Computed values

crystal & space group & theory & atomic volume [Å3/atom] & measured \\
\hline
C$_{18}$H$_{14}$O$_2$S$_2$ & No. 2 & CHGNet 0.3.0+D3(BJ) (machine-learned potential) & 10 & volume 10.94 Å³/atom (293 K, diffraction) \\